## CuAu-type PtNi
GGA-PBE results
density of states within about 0.2 eV of the Fermi level: 1.470 states/eV per atom
mean Fermi velocity: 3.177 10⁵ m/s
spin polarisation near the Fermi level: -43.28 %
largest spin moment on one atom: 0.687 μB
lab value: Ni0.5Pt0.5 (alloy, Fm-3m): ordered moment = 0.28 μB (for Ni, magnetic diffuse neutron scattering)

## CdSn2ZnO4 (Pmm2)
PBE+D3(BJ) results
electron effective mass: 0.41 m_e

## ZrGeSiO6 (P2)
GGA-PBE results
electron effective mass: 0.84 m_e

## Y2GeSiO7 (Cm)
GGA-PBEsol results
electron effective mass: 0.47 m_e

## NiCo2RuSi4 (R-3m)
SevenNet-0 (machine-learned potential) results
volume: 11.6 Å³/atom

## Sn2CdCa (P4/mmm)
GGA-PBE results
lowest optical phonon at the zone centre (negative if imaginary): 47.81 cm⁻¹

## PbGe2Se3 (P-3m1)
GGA-PBE results
shear modulus (Hill average): 37.03 GPa
Young's modulus (Hill average): 89.73 GPa
elastic constant C11: 96.91 GPa
elastic constant C12: 20.40 GPa
elastic constant C13: 35.95 GPa
elastic constant C33: 88.53 GPa

## NbWS3Te (P3m1)
PBE+D3(BJ) results
calculated band gap: 0.00 eV

## LiAsF6 (R-3), (0001) biaxial strain, ε = -0.8%
PET-MAD-S 1.6 (machine-learned potential) results
volume: 11.4 Å³/atom

## cubic perovskite MgAgF3
PET-MAD-S 1.6 (machine-learned potential) results
bulk modulus: 90 GPa

## MnPb4As3O13 (R3m)
PBE+U results
calculated gap between filled and empty bands at the mesh's k-points, which can be wider than the band gap (0 if under 0.1 eV): 0.00 eV

## Al4PAs2Sb (Pmm2)
GGA-PBE results
volume: 24.3 Å³/atom

## 2H-AlP
rev-vdW-DF2 results
volume: 20.8 Å³/atom

## Mn6CuAlC2 (P4/mmm)
r2SCAN meta-GGA results
remark: doubtful
formation energy: -0.15 eV/atom

## NiTi3Si4 (Pmc21), (001) biaxial strain, ε = -0.5%
PET-MAD-S 1.6 (machine-learned potential) results
energy relative to the unstrained cell: 0.517 meV/atom
mean in-plane stress, positive in tension: -1.169 GPa

## ilmenite NiTiO3
GGA-PBEsol results
formation energy: -2.16 eV/atom
lab value: formation enthalpy = -1202 kJ/mol (298 K, Kubaschewski's thermochemical tables)

## AlTa3C2 MAX phase, [0001] axis strained uniaxially by -1%
GGA-PBE results
calculated band gap: 0.00 eV

## Ge2SbGaTe5 (P3m1), ordering with P3m1 symmetry, 10% of pairs unlike
r2SCAN meta-GGA results
remark: doubtful: it includes the strain energy of another functional's geometry
formation energy: -0.09 eV/atom

## Sn2ZnGeO4 (Cm)
rev-vdW-DF2 results
volume: 15.2 Å³/atom

## PtNiCo4Ru2 (P2/m), +3% biaxial strain in (010), no Poisson relaxation
GGA-PBE results
density of states within about 0.2 eV of the Fermi level: 1.437 states/eV per atom
spin polarisation near the Fermi level: -31.03 %
largest spin moment on one atom: 1.937 μB
mean in-plane stress, positive in tension: 12.05 GPa

## tetradymite-type Sb2SeTe2 (R-3m)
rev-vdW-DF2 results
formation energy: -0.19 eV/atom

## SnCuAg2 (Pm), [010] axis strained uniaxially by -0.8%
GGA-PBE results
longest distance from Ag to its first shell of neighbours: 3.312 Å
mean transverse strain: 0.323 %

## AgAu2Co (C2/m)
GGA-PBEsol results
formation energy: 0.23 eV/atom

## rock-salt ScBi (Fm-3m)
revTPSS results
elastic constant C44: 20.23 GPa